At the revTPSS level, Ge4Sn (I-4m2) shows an average volume per atom of 25.5 A^3/atom.

According to rev-vdW-DF2, CrTaS2Se2 (P3m1) (-1.5% biaxial strain in the (0001) plane) has an average volume per atom of 18.6 A^3/atom.

According to BLYP, MgInAlO₄ (magnesium indium aluminum oxide) (Imma) (-2% uniaxial strain along [001]) has an average volume per atom of 12.0 A^3/atom.

According to LAK, ordered BaHf₀.₅Zr₀.₅O₃ (P4/mmm) has an average volume per atom of 15.0 A^3/atom.

According to r2SCAN, Ca₂AlBiO₆ (calcium aluminum bismuth oxide) (Fm3̄m) has an average volume per atom of 12.0 A^3/atom.

According to PBEsol, ordered Ge₀.₁Si₀.₉ (I4̄) has an average volume per atom of 20.4 A^3/atom.

At the PET-OMat-S (machine-learned potential) level, In₂AuSb₃ (indium gold antimonide) (Cm) (Cm order) shows an average volume per atom of 34.2 A^3/atom.

At the PET-OMAD-S+D3(BJ) (machine-learned potential) level, ClPZr (P3m1) (+1.2% biaxial strain in the (0001) plane) shows an average volume per atom of 21.9 A^3/atom.

At the MACE-MPA-0 (machine-learned potential) level, YSc₂GaN₄ (yttrium scandium gallium nitride) (C2/m) (-1.2% uniaxial strain along [001]) shows an average volume per atom of 12.1 A^3/atom.

According to PBE, HINaRb (P4mm) (+1% uniaxial strain along [001]) has an average volume per atom of 35.4 A^3/atom.

According to PBEsol, W₂MoN₃ (tungsten molybdenum nitride) (P6̄m2) has an average volume per atom of 10.0 A^3/atom.

At the PBEsol level, SnS (Pnma) (+3% biaxial strain in the (100) plane) shows an average volume per atom of 24.3 A^3/atom. In experiments on unstrained SnS (Pnma), the volume is 24.54 Å³/atom (diffraction).

At the PBE level, Na2Si2O5 (Ccc2) (+1% biaxial strain in the (001) plane) shows an average volume per atom of 14.4 A^3/atom. When unstrained Na2Si2O5 (P21/c) is measured, the volume is 12.80 Å³/atom (diffraction).

At the PET-OMat-S (machine-learned potential) level, 51R-CSi (+1.5% biaxial strain in the (0001) plane) shows an average volume per atom of 10.8 A^3/atom. Measurements on unstrained CSi (51-layer polytype, R3m) find a volume of 10.34 Å³/atom (diffraction).

According to PET-OMat-S (machine-learned potential), PdPt3Ni4Si8 (Pm) (at 10 GPa) has an average volume per atom of 13.0 A^3/atom.

According to PET-OMat-S (machine-learned potential), Co₃PtSi₄ (cobalt platinum silicide) (R3) has an average volume per atom of 11.8 A^3/atom.